Calculated properties

Calculations on Ca$_{4}$PTe$_{2}$Cl in I4/mmm with HSE yield a calculated E$_{g}$ (direct) of 2.543 eV.
With DFT-LDA, we obtain for MgThI$_{2}$Br$_{4}$ in C2/m a hole conductivity effective mass (directional harmonic mean) of 1.423 m_e and a frequency of the highest optical mode at Γ in the computed cell of 293.6 1/cm.
Calculations on BaTiV$_{2}$O$_{8}$ in P-3m1 with GGA-PBEsol yield a cell volume per atom of 15.3 Å3/atom.
With GGA-PBEsol, we obtain for MnOsAl in P4/nmm (-2% uniaxial strain along [100]) a cell volume per atom of 12.6 Å3/atom.
With GGA-PBEsol, we obtain for SrAg$_{2}$GaIn in Imm2 a bulk modulus B of 60 GPa.
Experimentally, InSe (P-6m2) has a band gap of 1.31 eV (4 K, near-band-edge photoluminescence peak). With TASK, we obtain for epsilon-indium monoselenide in P-6m2 a calculated E$_{g}$ (direct) of 1.493 eV.
With revTPSS, we obtain for InGa2Sb3 in I-4m2 a calculated band gap of 0.00 eV.
Calculations on CsScS$_{2}$ in C2/c with HSE yield a calculated band gap of 3.53 eV.
Calculations on MgHf3C4 in Pm-3m with r²SCAN yield an E$_{f}$ of -0.51 eV/atom.
With GGA-PBEsol, we obtain for Ca2Ga2Al2Se3S5 in P1 (remark: doubtful: this method may have relaxed the cell to another structure than the given one) a cell volume per atom of 23.4 Å3/atom.
Calculations on CsPbSb in R3m with r²SCAN yield a cell volume per atom of 43.7 Å3/atom.
Calculations on MoZnAl$_{2}$ in I-4m2 with mBEEF (remark: doubtful: the average over energy may be far from the value at the Fermi level itself, and can even change the other way) yield a near-Fermi-level density of states (DOS, window half-width ≈ 0.2 eV) of 0.089 states/eV per atom.
With PET-OMat-S (machine-learned potential), we obtain for LiInTe2 in P-3m1 (+0.75% uniaxial strain along [11-20]) (remark: without LO-TO splitting) an ω$_{max}$(Γ) of 217 1/cm.
With r²SCAN, we obtain for Au$_{2}$HgSiSSe$_{3}$ in Cm (on the lattice of Ag2HgSiSSe3) a calculated E$_{g}$ (direct) of 0.699 eV.
Calculations on Mn2FeGa in F-43m (-3% biaxial strain in the (001) plane, other dimensions held) with PBEsol+SOC (remark: doubtful) yield a near-Fermi-level density of states (DOS, window half-width ≈ 0.2 eV) of 0.928 states/eV per atom, a maximum site-projected spin moment of 2.672 μB and a max. abs. orbital moment on a single atom of 0.031 μB.
With GGA-PBEsol, we obtain for Li$_{2}$TlSbO$_{4}$ in I-42m a static dielectric constant κ of 13.3.
Calculations on ordered Cd$_{0.5}$Hg$_{0.5}$Se in Cm (+0.75% biaxial strain in the (001) plane) with B3PW91 yield a calculated band gap of 0.86 eV.
Calculations on Ti3Fe6InGa2 in Immm with PET-OMat-S (machine-learned potential) yield a transverse sound velocity v$_{t}$ of the polycrystalline aggregate of 3.275 km/s and a θ$_{D}$ from elastic constants of 461.7 K.
Calculations on B2 MnPd in Pm-3m (-1.2% biaxial strain in the (001) plane) with r²SCAN (remark: not the ground state; without LO-TO splitting) yield an ω$_{max}$(Γ) of 206 1/cm.
With HSE, we obtain for HfZrGe2O8 in Cm a calculated band gap of 5.53 eV.
Calculations on Cd$_{3}$Zn$_{3}$SeTe$_{5}$ in P3m1 with r²SCAN yield a lowest zone-center optical phonon frequency (negative if imaginary) of 20.38 1/cm.
Calculations on MgCd$_{5}$S$_{2}$Te$_{4}$ in P3m1 with r²SCAN+D3(BJ)-ATM yield a cell volume per atom of 31.0 Å3/atom.
With r²SCAN, we obtain for antifluorite Li2Te in Fm-3m (-1.5% biaxial strain in the (001) plane, other dimensions held) a static dielectric constant κ of 7.8.
With HISS, we obtain for Mg$_{4}$SSe$_{2}$Te in Pmm2 (remark: doubtful) a hole conductivity effective mass (directional harmonic mean) of 0.645 m_e.